Calculated properties

| crystal | symmetry | method | remark | formation enthalpy [eV atom⁻¹] | experiment |
|---|---|---|---|---|---|
| In3Ga5C6 | Pm | DFT-PBEsol | - | 0.76 | - |
| CoNiCu | P4/nmm | DFT-PBEsol | - | 0.01 | - |
| PtAg2Cu3 | R3m | PET-OMat-S (machine-learned potential) | - | 0.04 | - |
| Ag4Zn4AlGa3Te12 | P1 | DFT (LDA) | doubtful: it includes the strain energy of another functional's geometry | -0.15 | - |
| Bi2Se3O10 | C2/c | r²SCAN+rVV10 | - | -1.06 | - |
| Zr5Pt | Cmmm | vdW-DF-cx | doubtful: it includes the strain energy of another functional's geometry | -0.34 | - |
| Sr2CuSO2 | Immm | DFT-PBEsol | - | -1.73 | - |
| ZrTi6Sn3Si | R3m | PET-OMAD-S (machine-learned potential) | - | -0.55 | - |
| Mn5Al8 | R3m | DFT-r2SCAN | doubtful: it includes the strain energy of another functional's geometry | -0.11 | formation enthalpy = -40.8 kcal/mol, or -0.136 eV/atom (298 K) |
| AuSn4 | I41/a | DFT-PBEsol | - | -0.08 | AuSn4 (Aea2): formation enthalpy = -39.5 kJ/mol (solution calorimetry) |
| CoNi2Cu | R-3m | r²SCAN+rVV10 | - | 0.02 | - |
| Ca2LaY | P4mm | DFT-HSE06 | doubtful: it includes the strain energy of another functional's geometry | 0.05 | - |
| V4Ru8GaSi3 | Pmmm | DFT-r2SCAN | - | -0.56 | - |
| ZrTa2Ir2Ga2 | R-3m | r²SCAN+SOC | doubtful: it includes the strain energy of another functional's geometry | -0.64 | - |
| zirconium monotelluride | P4/nmm | r²SCAN+D3(BJ) | - | -1.03 | - |
| WPd3 | I4/mmm | DFT-HSE06 | doubtful: it includes the strain energy of another functional's geometry | -0.04 | - |